Simulation summary

compound & space group & system & functional & mean atomic volume [Å^3/atom] & expt. \\
\hline
trigonal Te & P3121 & +1.6% biaxial strain in the (0001) plane & PBE+D3(BJ) & 33 & unstrained Te (P3121): volume = 33.99 Å³/atom (diffraction) \\